1. Li2CaCu2As2 (R-3m): DFT-PBEsol theoretical E_gap 0.00 eV
2. ThRhP (P63/mmc): DFT-PBEsol theoretical E_gap 0.00 eV
3. demicheleite-(I) (BiSI) (Pnma): DFT-HSE06 theoretical E_gap 2.47 eV; vs experimental value: band gap = 1.63 eV (band-edge photoluminescence peak at room temperature)
4. RbNa8Ga3P6 (Pnma): DFT-HSE06 theoretical E_gap 1.44 eV